Simulation summary

According to GGA-PBE, Se substituting for C in WC-type TaC (P-6m2) (1 in 18) has a lattice constant a of 3.082 Å, a lattice constant c of 2.917 Å, a mean distance from the doped site to its 6 nearest neighbours of 2.507 Å and a change in volume per atom of 3.184 %.
At the r²SCAN level, Ag substituting for Mg (site 2 of 2) in Mg4GeSiO8 (P3m1) (25% Ag) shows a net spin moment of the cell of 1 μB and a largest spin moment on one atom of 0.461 μB.
At the HSE06@PBE level, CsI (Fm-3m) shows a calculated band gap of 4.9 eV. In the lab, CsI (B2 (CsCl-type), Pm-3m) shows a band gap of 6.3 eV.
At the HSE06@PBE level, SnSi3 (P-4m2) shows a calculated widest gap near the Fermi level of 0.728 eV and a calculated gap between filled and empty levels of 0.728 eV.
According to r²SCAN, the (11-20) face of beryllium zirconium boride BeZrB (P-6m2) (5.1 Å thick film) has a density of states within about 0.2 eV of the Fermi level of 0.403 states/eV per atom.
According to LDA, the (11-20) face of SnSiGe$_{2}$ (R3m) (d$_{slab}$ = 6.3 Å, hydrogen termination) has an electron affinity of 3.4 eV.
According to GGA-PBEsol, ZrTiSi2O8 (Pm) has a lattice constant a of 5.068 Å, a lattice constant b of 5.771 Å, a lattice constant c of 7.729 Å and a β of the conventional cell of 90.22 °.
According to B3LYP, spinel Cr$_{2}$CdSe$_{4}$ (Fd-3m) has a largest spin moment on one atom of 3.067 μB.
According to GGA-PBEsol, the (0001) face of α-Sc (10.2 Å thick film) has a work function of 3.5 eV. Measurements on Sc (hcp, P63/mmc) find a work function of 3.5 eV.
According to SevenNet-0 (machine-learned potential), the (10-10) face of Mg-Li-Au compound Mg$_{3}$Li$_{2}$Au (P-3m1) (4.0 Å thick film) has a surface energy of 0.7 J/m2.
At the HSE06@PBE level, the (010) face of SnSiO$_{4}$ (Cmmm) (9.8 Å thick film) shows a calculated band gap of 2.9 eV.
At the PBE+D3(BJ) level, the (11-20) face of Cd$_{2}$STe (P3m1) (6.5 Å thick film) shows an electron affinity of 3.6 eV.
According to GGA-PBE, a Ba atom occupying an Y lattice site (site 2 of 2) in yttrium tantalum niobium oxide Y$_{2}$TaNbO$_{8}$ (C2) (on 1 of 4 sublattice sites) has a largest spin moment on one atom of 0.127 μB.
At the r²SCAN level, a Se atom occupying a F lattice site (next to 2 Cs and 4 Rb) in cesium rubidium fluoride Cs$_{2}$RbF$_{3}$ (Fmmm) (biaxial ε$_{∥}$ = -1.2% in (110) ({100} in cubic indices), 1/15 substitution) shows a substitution energy of 5.0 eV.
According to PBE+D4, the (11-20) face of GaCuAsBr (R3m) (4.1 Å thick film) (remark: doubtful: it includes the strain energy of another functional's geometry) has a surface energy of 0.5 J/m2.
At the MACE-MPA-0 (machine-learned potential) level, a neutral Zn vacancy defect in C15 Zn$_{2}$Hf (Fd-3m) (Zn-rich limit, 24-atom supercell) shows a formation energy of 1.8 eV.
According to BLYP, bcc Cr (remark: doubtful) has a volume of 12 Å³/atom. When Cr (Im-3m) is measured, the volume is 11.99 Å³/atom (diffraction).
According to GGA-PBE, the (100) face of rammelsbergite (NiAs$_{2}$) (4.7 Å thick film) has a density of states within about 0.2 eV of the Fermi level of 0.710 states/eV per atom.
According to HSEsol, the (100) face of theta-Al$_{2}$O$_{3}$ (C2/m) (17.4 Å thick film) has an ionization energy of 8.2 eV.
At the GGA-PBE level, SnIn (C2/m) (remark: doubtful: it includes the strain energy of another functional's geometry) shows a formation energy of 0.0 eV/atom.
According to GGA-PBE, a nanosheet of iron chloride FeCl$_{2}$ (R-3m) (number of layers: 4) has a work function of 5.1 eV.
At the GGA-PBE level, SnGe$_{2}$SiO$_{8}$ (Pmmm) shows a lattice constant a of 2.945 Å, a lattice constant b of 6.338 Å and a lattice constant c of 6.456 Å.
At the r²SCAN level, a Cr atom occupying a Fe lattice site in Fe-Co-In-Al compound Fe$_{2}$Co$_{4}$InAl (R-3m) (Cr doping level: 25%) shows a net spin moment of the cell of 19.09 μB and a largest spin moment on one atom of 2.965 μB.
According to LDA, the neutral Ge self-interstitial in Sc$_{2}$Ge$_{2}$Te$_{5}$ (P-3m1) (36-site supercell, all Δμ = 0 relative to the elemental phases) (remark: doubtful: it includes the strain energy of another functional's geometry) has a formation energy of 0.9 eV.